Ga3Al3P5As in Pmm2, +0.5% uniaxial strain parallel to [100] / GFN1-xTB (tight binding) / V/N 22.1 Å3/atom
Ba3HfTi2O9 in P4/mmm / MACE-MPA-0 (machine-learned potential) / V/N 13.7 Å3/atom
In7Sb5As2 in R3m / PET-OMAD-S (machine-learned potential) / V/N 32.7 Å3/atom
BaPbRu2O6 in I-42m / DFT (PBEsol) / V/N 12.4 Å3/atom
PbMo5Ge6 in P3m1 / MACE-MPA-0 (machine-learned potential) / V/N 19.3 Å3/atom
chalcopyrite MgSiN2, -1.6% uniaxial strain parallel to [001] / DFT (PBE) / V/N 10.8 Å3/atom
β-Co / SevenNet-0 (machine-learned potential) / V/N 10.9 Å3/atom; vs observed: volume 11.13 Å³/atom (291 K, diffraction)
Hf2CN in R-3m, -0.5% biaxial strain in the (0001) plane / MACE-MPA-0 (machine-learned potential) / V/N 11.9 Å3/atom